Mo1 Na1 S3 in Pm-3m, no. 221, at a pressure of 6 GPa by PBE → volume 20.0 Å³ per atom
Bi1 S3 Sb1 in R3m, no. 160 by MACE-MPA-0 (machine-learned potential) → volume 24.9 Å³ per atom
LiFeAs2O7 in C2 by PBEsol → volume 11.7 Å³ per atom
Ni4 P4 Sr1 Zr1 in C2/m, no. 12, biaxially strained by -1% in the (100) plane by PET-OMat-S (machine-learned potential) → volume 14.0 Å³ per atom
ordered ZnS0.4Te0.6 in R3m, no. 160, -0.75% uniaxial strain parallel to [1-100] by Stillinger-Weber (force field) → volume 24.9 Å³ per atom
Bi1 Mn1 O6 Sc2 in R3, no. 146 by PBE → volume 12.6 Å³ per atom
zinc blende AlAs in F-43m, no. 216, biaxially strained by -3% in the (001) plane by r2SCAN → volume 22.2 Å³ per atom [expt.: unstrained AlAs (F-43m): volume = 22.67 Å³/atom (diffraction)]
Sr2TiHfO6 in P4/mmm by PBEsol → volume 12.8 Å³ per atom
Co1 Fe1 Mn2 in Pmm2, no. 25 by PET-OMat-S (machine-learned potential) → volume 10.4 Å³ per atom
C3 Si3 Sn2 in P3m1, no. 156, at a pressure of 2 GPa by PBEsol → volume 15.1 Å³ per atom
BiNbO4 in I-4m2, at 5 GPa by PBE → volume 15.6 Å³ per atom [expt.: BiNbO4 (P-1) at ambient pressure: volume = 13.55 Å³/atom (diffraction)]
KAgO in I4/mmm by LDA → volume 20.4 Å³ per atom [expt.: volume = 22.40 Å³/atom (diffraction)]
Au1 Pd1 in R-3m, no. 166, biaxially strained by +0.75% in the (10-10) plane by PET-MAD-S 1.6 (machine-learned potential) → volume 16.4 Å³ per atom
B1 P1 in P-6m2, no. 187, biaxially strained by +2% in the (0001) plane by LDA → volume 16.1 Å³ per atom [expt.: unstrained B1 P1 (F-43m): volume = 11.68 Å³/atom (diffraction)]
C2 Si1 Ti1 in P6_3mc, no. 186 by AM05 → volume 11.7 Å³ per atom
HfZr2TiO8 in I-4 by MACE-MPA-0+D3(BJ) (machine-learned potential) → volume 11.2 Å³ per atom
sphalerite (ZnS) by r2SCAN → volume 19.4 Å³ per atom [expt.: volume = 19.09 Å³/atom (diffraction)]
Cd2 N2 Zn1 in I4/mmm, no. 139, -0.75% uniaxial strain parallel to [110] by PET-OMAD-S (machine-learned potential) → volume 14.4 Å³ per atom
ordered Hg0.5Zn0.5Al3 in P4/mmm, no. 123, biaxially strained by -2.4% in the (110) plane by PET-OMat-S (machine-learned potential) → volume 17.3 Å³ per atom
As1 Ga1 Nb2 S4 in P-3m1, no. 164 by PET-OMat-S (machine-learned potential) → volume 20.0 Å³ per atom
HfTe2 in P-3m1 by rev-vdW-DF2 → volume 31.1 Å³ per atom
As1 Br1 Mn2 in P3m1, no. 156, at a pressure of 1 GPa by rVV10 → volume 22.6 Å³ per atom
half-Heusler LiZnP, +0.75% uniaxial strain parallel to [110] by SCAN → volume 15.5 Å³ per atom [expt.: unstrained LiZnP (F-43m): volume = 16.08 Å³/atom (diffraction)]
Bi4 Se1 Te2 in R-3m, no. 166 by PBEsol → volume 32.3 Å³ per atom
Sb2 Te3 in R-3m, no. 166 by optB88-vdW → volume 33.5 Å³ per atom [expt.: volume = 31.97 Å³/atom (302 K, diffraction)]
Bi3 In5 in I4/mcm, no. 140, at a pressure of 4 GPa by PBE → volume 27.4 Å³ per atom
laffittite (AgHgAsS3) by PBE → volume 23.6 Å³ per atom [expt.: volume = 21.86 Å³/atom (diffraction)]
monoclinic WO3 in P2_1/c, no. 14, biaxially strained by -2.4% in the (100) plane by PBEsol → volume 13.2 Å³ per atom [expt.: unstrained WO3 (P21/c): volume = 13.22 Å³/atom (diffraction)]
Pb2Ge2Se3Te3 in Cm, +4.5% uniaxial strain along [010] by LDA → volume 26.4 Å³ per atom
ordered Sn0.2Si0.8C in P3m1, no. 156, +3% uniaxial strain parallel to [1-100] by SevenNet-l3i5 (machine-learned potential) → volume 11.8 Å³ per atom
tetragonal SnO, initial space group Cmce by optB86b-vdW (remark: doubtful) → volume 17.5 Å³ per atom [expt.: volume = 18.13 Å³/atom (296 K, diffraction)]
lanarkite-type Pb2MoO5, +1% uniaxial strain parallel to [010] by PBE → volume 18.7 Å³ per atom [expt.: unstrained Pb2MoO5 (C2/m): volume = 17.19 Å³/atom (293 K, diffraction)]